DFT results

We ran PBE on Co1 Ge6 Ni2 in I4/mmm, no. 139 ((001)-plane biaxial strain: +1%) and found that its a is 4.090 Å, its cell length c is 16.96 Å, its theoretical density is 7.162 g/cm^3, its nearest-neighbor distance averaged over all atoms is 2.475 Å, its minimum distance from Ni to its nearest neighbors is 2.482 Å and its first-shell Ni bond distance (max.) is 2.507 Å.
When unstrained Ga7 Te10 (R32) is measured, a = 14.323, c = 17.855 Å (diffraction). When Ga7 Te10 in R32, no. 155 ((0001)-plane biaxial strain: -1%) is calculated with PBE, the a is 14.56 Å, the cell length c is 18.23 Å, the theoretical density is 5.249 g/cm^3, the nearest-neighbor distance averaged over all atoms is 2.631 Å, the minimum distance from Te to its nearest neighbors is 2.589 Å and the first-shell Te bond distance (max.) is 2.708 Å.
As measured, BAs (F-43m) has a = 4.777 Å (cubic, 298 K) and a density of 5.22 g/cm³. We ran r2SCAN on c-BAs and found that its a is 4.784 Å, its theoretical density is 5.201 g/cm^3 and its nearest-neighbor distance averaged over all atoms is 2.071 Å.
When Ir1 Li1 Ni1 O4 in P1, no. 1 is calculated with PBE+U, the a is 5.934 Å, the b is 6.005 Å and the cell length c is 8.581 Å.